When VIn₃₁P₃₂ (P-43m, No. 215) is calculated with r2SCAN+rVV10, the cell volume per atom is 25.3 Å³/atom.
When a (10-10) slab of Tc₂Fe₃Al₄ (P-3m1, No. 164) is calculated with r2SCAN meta-GGA, the surface formation energy is 2.07 J m-2.
We ran r2SCAN meta-GGA on Ti3SnC4 (Pm-3m) and found that its shear modulus G is 164 GPa and its E is 400 GPa.
When Ca₇CuPt₂₄O₄₈ (Cmmm, No. 65) is calculated with r2SCAN meta-GGA, the incompressibility is 209 GPa.
We ran DFT (PBEsol) on VFe₂B₄ (Immm, No. 71) and found that its average surface energy γ_avg of the Wulff particle is 2.81 J m-2, its flatness of the Wulff polyhedron is 1.03, its elongation ratio of the Wulff shape is 1.01, its sphericity of the Wulff shape is 0.90 and its formation energy ΔE_f for a 5 nm crystallite is -0.431 eV atom⁻¹.
We ran r2SCAN meta-GGA on Sr3WN4 (Pmn21) and found that its ΔH_f is -1.14 eV atom⁻¹.
When Cd2Si2SbP3 (C2) is calculated with r2SCAN+rVV10, the incompressibility is 75 GPa.
We ran r2SCAN+U on Ca₈La₈Co₇RhNb₈O₄₈ (P1, No. 1) and found that its net magnetic moment μ is 0.03 μ_B/atom.
Experimentally, AlN (F-43m) has a smallest direct gap of 5.93 eV (film, spectroscopic ellipsometry). When AlN (F-43m, No. 216) (start: r²SCAN) is calculated with G₀W₀@r2SCAN, the smallest direct quasiparticle gap from G0W0 on top of r2SCAN is 6.33 eV and the difference between the direct and fundamental band gaps (G0W0 from r2SCAN) is 0.98 eV.
When the (116) surface of HfCo2B2 (I4/mmm) (no spin) is calculated with r2SCAN meta-GGA, the workfunction is 4.21 eV.
When AcTe (Fm-3m, No. 225) is calculated with r2SCANh, the theoretical VBM–CBM gap is 0.00 eV.
We ran r2SCAN meta-GGA on a (110) slab of Sc₅Zr₅Ga₆ (Amm2, No. 38) and found that its workfunction is 3.87 eV.
When ScHf₄N₅ (Immm, No. 71) is calculated with r2SCAN meta-GGA, the cell volume per atom is 11.5 Å³/atom.
We ran r2SCAN meta-GGA on Mn₃Co₄Ge (Im-3m, No. 229) and found that its theoretical density is 8.53 g/cc, its ΔE vs. competing phases is 48 meV per atom, its energy of cohesion is 4.24 eV atom⁻¹ and its Fermi-level density of states is 0.46 per eV per atom.
We ran r2SCAN+D3 on a (101) slab of BiScO₄ (P2/c, No. 13) (remark: about 1.3 eV less on a face of like energy) and found that its ionisation potential from a semi-local functional is 7.09 eV and its semilocal electron affinity χ = E_vac − E_C is 5.47 eV.
We ran r2SCAN meta-GGA on LaRh₆GaGe₃ (P-6m2, No. 187) and found that its shear modulus G is 76 GPa and its E is 200 GPa.